Simulation summary

| Compound | Symmetry | Case | Method | Remark | Result | expt. |
|---|---|---|---|---|---|---|
| Na8Mo2N4SO3 | P1 | - | r²SCAN | - | distance from O to its farthest first-shell neighbor 1.894 Å | - |
| Ba$_{2}$Pt$_{2}$Pd$_{2}$As$_{3}$ | I$\bar{4}$m2, no. 119 | - | PET-MAD-S 1.6 (machine-learned potential) | - | formation energy from the elements -0.9 eV/atom | - |
| LaZnGa$_{3}$ | I$\bar{4}$m2, no. 119 | - | HSE06 | - | mean density of states in a window of roughly ±0.2 eV centred on E$_{F}$ 0.197 states/eV per atom | - |
| FeI4 | I-42m | - | r²SCAN+rVV10 | - | mean density of states in a window of roughly ±0.2 eV centred on E$_{F}$ 0.783 states/eV per atom; spin polarization around the Fermi energy 78.61 %; maximum local spin moment 3.554 μB | - |
| ZrNb$_{3}$Mo$_{3}$Al | R3, no. 146 | - | OFR2 | doubtful: the average over energy may be far from the value at the Fermi level itself, and can even change the other way | mean density of states in a window of roughly ±0.2 eV centred on E$_{F}$ 0.649 states/eV per atom | - |
| MnPd$_{2}$Ga | Fm$\bar{3}$m, no. 225 | - | MACE-MPA-0 (machine-learned potential) | - | bulk modulus K 152 GPa | - |
| W$_{2}$CoNiAl$_{4}$ | P4mm, no. 99 | - | vdW-DF3-opt1 | - | average volume per atom 13 Å³/atom | - |
| SiGe7 | P-4m2 | at 1.5 GPa | r²SCAN | - | CBM effective mass 0.12 m₀ | - |
| HgCdSTe | R3m, no. 160 | biaxial ε$_{∥}$ = -2%, (0001) plane | PBEsol | - | strain energy per atom 6.237 meV per atom; avg. in-plane stress (+ = tension) -1.631 GPa | - |
| BaSrW$_{2}$O$_{8}$ | I$\bar{4}$, no. 82 | - | HSE06 | - | calculated bandgap 6.2 eV | - |
| YFe2O6 | P-31m | - | LDA | - | maximum local spin moment 1.881 μB | - |
| Hg$_{3}$Mg$_{5}$S$_{7}$Se | P3m1, no. 156 | biaxial ε$_{∥}$ = +1%, (0001) plane | r²SCAN | - | strain along the (0001) plane normal -0.928 % | - |
| In$_{2}$Ga$_{2}$SeTe$_{3}$ | R3m, no. 160 | biaxial ε$_{∥}$ = -1.2%, (0001) plane | r²SCAN | - | avg. in-plane stress (+ = tension) -0.943 GPa | - |
| GeFe2O4 | Fd-3m | -3% biaxial strain in the (111) plane | PBEsol | - | mean density of states in a window of roughly ±0.4 eV centred on E$_{F}$ 0.437 states/eV per atom; spin polarization around the Fermi energy -98.85 %; maximum local spin moment 3.626 μB; strain energy per atom 13.12 meV per atom; avg. in-plane stress (+ = tension) -6.893 GPa | GeFe2O4 (Fd-3m): ordered moment = 4.05 μB (for Fe, the largest amplitude of a modulated moment, at 1.8 K, by neutron diffraction, on a powder) |
| CaZnGe$_{2}$O$_{6}$ | R$\bar{3}$, no. 148 | - | rigid-ion Morse (force field) | - | average volume per atom 12 Å³/atom | CaZnGe2O6 (C2/c): volume = 12.01 Å³/atom (298 K, diffraction) |
| Sr$_{2}$Al$_{3}$GaSe$_{8}$ | Pm, no. 6 | at the lattice parameters of Ba$_{2}$Al$_{3}$GaSe$_{8}$ | vdW-DF-C09 | - | calculated bandgap 2.7 eV | - |
| CoCuAuNi$_{2}$ | P4mm, no. 99 | biaxial ε$_{∥}$ = -0.8%, (001) plane | LDA | - | total magnetic moment per atom 0.5 μB per atom | - |
| PbAl$_{2}$SnO$_{6}$ | P4/mmm, no. 123 | - | rSCAN | - | formation energy from the elements -2.1 eV/atom | - |
| cubic quadruple perovskite LaMn$_{7}$O$_{12}$ | - | P = 6 GPa | r²SCAN | - | mean density of states in a window of roughly ±0.4 eV centred on E$_{F}$ 0.156 states/eV per atom; spin polarization around the Fermi energy 99.39 %; maximum local spin moment 3.895 μB | LaMn7O12 (C2/m): ordered moment = 3.86 μB (for Mn, the largest, on the A-site manganese, at 1.5 K, by neutron diffraction, on a powder) |
| Sr$_{3}$RuO$_{6}$ | C2/m, no. 12 | - | PBEsol | - | mean density of states in a window of roughly ±0.2 eV centred on E$_{F}$ 0.490 states/eV per atom; spin polarization around the Fermi energy 93.39 %; maximum local spin moment 1.273 μB | - |
| ZrSi5CGe5 | P3m1 | - | HSE06 | - | mean density of states in a window of roughly ±0.4 eV centred on E$_{F}$ 0.264 states/eV per atom | - |
| Cs$_{2}$ScI$_{5}$ | P4/mmm, no. 123 | uniaxially strained by +1.5% along [001] | HSE06 | - | average volume per atom 52 Å³/atom | - |
| KIrSe2 | P-3m1 | - | GAM | - | formation energy from the elements -0.4 eV/atom | - |
| V$_{3}$Ta$_{2}$Al | P4/mmm, no. 123 | - | r²SCAN | - | unit-cell parameter a 3.199 Å; length of lattice vector c 8.934 Å; ρ 9.837 g/cm3; mean nearest-neighbour (NN) spacing 2.698 Å | - |
| Mg$_{2}$Zn$_{3}$S$_{2}$Se$_{3}$ | Imm2, no. 44 | - | r²SCAN | - | directionally averaged hole effective mass (harmonic mean) 0.556 m₀ | - |
| SrNi$_{2}$In$_{2}$ | C2/m, no. 12 | - | HSE06 | - | average volume per atom 21 Å³/atom | - |
| LiNi$_{2}$ | Pnma, no. 62 | at the lattice parameters of MgNi$_{2}$ | r²SCAN | - | mean density of states in a window of roughly ±0.4 eV centred on E$_{F}$ 0.951 states/eV per atom; spin polarization around the Fermi energy -70.74 %; shear modulus (VRH average) 23.33 GPa; modulus of elasticity (Hill average) 61.04 GPa; maximum local spin moment 0.656 μB; Poisson's ratio (Voigt–Reuss–Hill average) 0.308 | - |
| Hf3Sn | Pm-3m | - | r²SCAN | - | ρ 12.67 g/cm3; mean nearest-neighbour (NN) spacing 3.118 Å; unit-cell parameter a 4.410 Å; mean distance d$_{avg}$ of the 12 nearest atoms from the Hf site 3.118 Å | - |
| Sr$_{2}$Ca$_{2}$Sb$_{2}$Se | I4/mmm, no. 139 | - | MACE-MPA-0 (machine-learned potential) | - | bulk modulus K 32 GPa | - |
| Ti$_{2}$Ta$_{2}$Ru$_{2}$Co$_{3}$Ni$_{3}$ | P1, no. 1 | - | MACE-MPA-0 (machine-learned potential) | - | min. optical phonon freq. at Γ (imag. as negative) 33.52 1/cm | - |
| Sc3InGaN5 | Imm2 | -4.5% biaxial strain in the (001) plane | MGGAC | - | calculated minimum direct energy gap 1.331 eV | - |
| Mg$_{2}$Sn$_{2}$PAs$_{3}$ | Amm2, no. 38 | - | PBEsol+D3(BJ) | doubtful: it includes the strain energy of another functional's geometry | formation energy from the elements -0.2 eV/atom | - |